With DFT (r2SCAN), we obtain for Sb2As (space group P-3m1) an atomic volume of 28 A^3/atom. Calculations on SrP2Se7 (space group P21) (no spin) with DFT (r2SCAN) yield a formation enthalpy of -0.5 eV per atom. With r2SCAN+rVV10, we obtain for Zn4InP5 (space group Pnma) a magnetic moment of 0.0 μB per atom. With DFT (r2SCAN), we obtain for AlMn₃Er₂ (space group R-3m) a shear modulus of elasticity of 51 GPa and a Young's modulus of 122 GPa. With r2SCAN+rVV10, we obtain for Be₃HgO₄ (space group Pca2₁) a ρ_calc of 6.89 g/cm^3, an E_hull (compound itself excluded from the hull) of 87 meV per atom, an E_coh of 5.27 eV per atom and a density of states at the Fermi energy of 0.05 per eV per atom. With DFT (r2SCAN), we obtain for FeGa2Ge (space group Cmc21) a ρ_calc of 7.55 g/cm^3, an E_hull (compound itself excluded from the hull) of 142 meV per atom, an E_coh of 3.49 eV per atom and a density of states at the Fermi energy of 0.45 per eV per atom. With DFT (r2SCAN), we obtain for In₃Sr₂N₂ (space group P2₁/m) a ρ_calc of 5.87 g/cm^3, an E_hull (compound itself excluded from the hull) of 32 meV per atom, an E_coh of 3.45 eV per atom and a density of states at the Fermi energy of 0.05 per eV per atom. With DFT (r2SCAN), we obtain for a (01-15)-oriented surface of Be₃B₆C₂ (space group R-3c) (remark: perhaps lowered by a distortion) a surface energy σ of 0.3 J m-2. With DFT (r2SCAN), we obtain for Sc₂MgS₄ (space group Cmc2₁) a ρ_calc of 2.99 g/cm^3, an E_hull (compound itself excluded from the hull) of 70 meV per atom and an E_coh of 5.08 eV per atom. Calculations on Ni₃Hf (space group Pm-3m) with DFT (r2SCAN) yield a formation enthalpy of -0.5 eV per atom. As measured, Ni3Hf (P63/mmc) has a formation enthalpy of -200 kJ/mol, or -0.52 eV per atom. Calculations on Ti₄GeN₃ (space group P6₃/mmc) with linear response in r2SCAN yield an e-ph coupling parameter λ from the r²SCAN meta-GGA of 0.55. With DFT (r2SCAN), we obtain for the (40-3) surface of Ti2V3N5 (space group C2/m) a surface energy σ of 1.5 J m-2. Calculations on Ni₃Cr₃V (space group P-6m2) with DFT (r2SCAN) yield a ρ_calc of 7.89 g/cm^3, an E_hull (compound itself excluded from the hull) of 338 meV per atom, an E_coh of 3.95 eV per atom and a density of states at the Fermi energy of 0.69 per eV per atom. Calculations on MoVS₄F (space group C2/m) with r2SCAN+rVV10 yield a formation enthalpy of -1.3 eV per atom. With HSE06+D3, we obtain for N₂SeS₂Cl (space group Pbca) a calculated band gap of 2.0 eV. With rev-vdW-DF2, we obtain for CuCdNb4Br4F24 (space group P-1) a formation enthalpy of -2.6 eV per atom.